Calculated properties

formula  symmetry  theory  remark  result  lab value
YSc2GaN4  P2/m  PET-MAD-S 1.6+D3(BJ) (machine-learned potential)  -  minimum optical phonon frequency ω_min at the Γ point (imaginary modes negative) -105.2 cm⁻¹  -
Sn₃Si₄Ge₇  R3m, #160  PET-MAD-S 1.6 (machine-learned potential)  -  formation energy from the elements 0.07 eV/atom  -
sodium tetrahydroxoborate  P2₁/c, #14  PBE+D3(BJ)  -  volume per atom 8.6 Å3/atom  volume 8.88 Å³/atom (diffraction)
Sc₃InBN₅  R3m, #160  revTPSS  doubtful: it includes the strain energy of another functional's geometry  formation energy from the elements -0.78 eV/atom  -